Crystal; Symmetry; Case; Functional; Remark; Result; experiment
(101)-oriented Ni2B surface; I4/mcm, No. 140; film thickness 8.0 Å; SevenNet-0 (machine-learned potential); -; surface energy 2.0 J/m2; -
Al2GeI2; -; As substituting for Ge in a sheet, 1 in 7; LDA; -; density of states within about 0.4 eV of the Fermi level 0.225 states/eV per atom; -
Sc2AlN3; P-3m1; neutral Sc vacancy (site 3 of 3), 48-atom cell; r²SCANh; doubtful: the moment doesn't fit the electron count, so bands are partly filled on this k-mesh; "calculated widest gap near the Fermi level 1.411 eV; calculated gap between filled and empty levels 0.000 eV; net spin moment of the cell 1.5 μB; largest spin moment on one atom 0.191 μB"; -
ordered GeTe0.5Se0.5; Pm, No. 6; -; PBEsol; -; bulk modulus 45 GPa; GeTe0.5Se0.5 (alloy, R3m): bulk modulus 43 GPa (synchrotron powder XRD in a diamond anvil cell)